Within DFT-LDA, the Al4Pt2Ti (10-11) surface (space group R-3m, No. 166) (10.9 Å thick) is found to have a net moment of 0.0 μB per atom. Nb4LaLi3O12 (space group Im-3, No. 204) was studied in r2SCAN meta-GGA, where its density of states within about 0.4 eV of the Fermi level equals 0.197 states/eV per atom. Within DFT (PBEsol), a (010)-oriented slab of GaCuAu4 (approximately 11 Å in thickness, {001}-oriented in the parent tetragonal frame, palladium in place of the outermost gold) is found to have a work function of 5.0 eV. Within r2SCAN+D3(BJ), TiSn2S4Te2 (space group C2/m, No. 12) is found to have a density of states within about 0.4 eV of the Fermi level of 0.194 states/eV per atom, a shear modulus (Hill average) of 17.22 GPa, a Young's modulus (Hill average) of 42.35 GPa and a Poisson's ratio (Hill average) of 0.230. Within r2SCAN meta-GGA, IrTa (space group Pmma, No. 51) is found to have a volume of 16 Å³ per atom. Measurements on it find a volume of 15.47 Å³/atom (diffraction). Within HSE06 hybrid DFT, Se_{O} (site 2 of 3) in VSrP2O8 (space group C2/m, No. 12) (on 1 of 24 sublattice sites) (remark: doubtful) is found to have a calculated widest gap near the Fermi level of 1.747 eV. Within r2SCAN meta-GGA, P_{As} (site 3 of 4) in GaIn2As2Sb (space group Pmm2, No. 25) (on 1 of 8 sublattice sites) is found to have a lattice constant a of 4.297 Å, a lattice constant b of 4.313 Å, a lattice constant c of 18.37 Å, a mean distance from the doped site to its 4 nearest neighbours of 2.579 Å and a change in volume per atom of -0.858 %. Within r2SCAN+D3(BJ), a two-dimensional crystal of LuSbI6 (space group C2, No. 5) (3-layer slab) is found to have an electron affinity of 3.6 eV. Within HSE06 hybrid DFT, Hg_{Cd} in chalcopyrite CdSiAs2 (space group I-42d, No. 122) (on 1 of 10 sublattice sites) is found to have a calculated widest gap near the Fermi level of 1.332 eV and a calculated gap between filled and empty levels of 1.332 eV. As measured, undoped CdSiAs2 (chalcopyrite, I-42d) has a band gap of 1.55 eV (298 K, direct). GaAlTl2Se4 (space group I-42m, No. 121) was studied in MS0, where its calculated band gap equals 0.7 eV. Cd_{Ga} in Ga2Pt9Nb (space group P4/mmm, No. 123) (on 1 of 4 sublattice sites) was studied in DFT (PBEsol), where its density of states within about 0.4 eV of the Fermi level equals 0.486 states/eV per atom. Cr_{Pd} in L12 Cu3Pd (on 1 of 8 sublattice sites) was studied in r2SCAN meta-GGA, where its substitution energy equals 1.0 eV. Within DFT (PBEsol), the Zn3Cu2Ni (10-10) surface (space group P-3m1, No. 164) (10.6 Å thick) (remark: doubtful) is found to have a density of states within about 0.2 eV of the Fermi level of 0.384 states/eV per atom. Within DFT (PBEsol), Si_{Ga} in GaCr3N (space group R-3m, No. 166) (on 1 of 7 sublattice sites) is found to have a substitution energy of -0.4 eV. Within HSE03+SOC, the Ag2Ca3F8 (1 0 0) surface (space group P2/m, No. 10) (13.3 Å thick) is found to have a calculated smallest direct gap of 3.540 eV. Within r2SCAN meta-GGA, the (110) surface of TaMnFeSn (space group F-43m) (6.4 Å film) is found to have a largest spin moment on one atom of 3.843 μB. Within r2SCAN meta-GGA, the TiSrO3 (11-20) surface (space group R-3, No. 148) (5.4 Å thick) is found to have a calculated smallest direct gap of 3.917 eV. In experiments on bulk TiSrO3 (perovskite, Pm-3m), the smallest direct gap is 3.75 eV (ellipsometry). Within MACE-MPA-0 (machine-learned potential), the NbBi2NaO6 (0 1 0) surface (space group P21/c, No. 14) (9.1 Å thick) is found to have a surface energy of 0.5 J/m². Within r2SCAN meta-GGA, C_{i}× in Mo7Ta (space group P4/mmm, No. 123) (simulation box of 32 atoms) is found to have a largest shift of a host atom of 0.326 Å. Within DFT (PBEsol), Ru_{Cu} in chalcostibite CuSbS2 (on 1 of 8 sublattice sites) is found to have a calculated gap between filled and empty levels of 0.000 eV. the PdRhAs (10-10) surface (space group P-62m, No. 189) (16.7 Å thick) was studied in MACE-MPA-0 (machine-learned potential), where its surface energy equals 1.2 J/m². The (010) surface of Cs4PtO4 (space group C2/m) (6.6 Å film) was studied in DFT-LDA, where its electron affinity equals 1.4 eV. Cd substituting for Ga (9-fold site) in SrAu6Ga4 (space group P-6m2) (1 in 12) was studied in r2SCAN meta-GGA, where its substitution energy equals 0.2 eV. The (11-20) surface of Pt2AgB (space group R3m) (4.5 Å film) was studied in HSE06 hybrid DFT (remark: doubtful), where its density of states within about 0.2 eV of the Fermi level equals 0.335 states/eV per atom.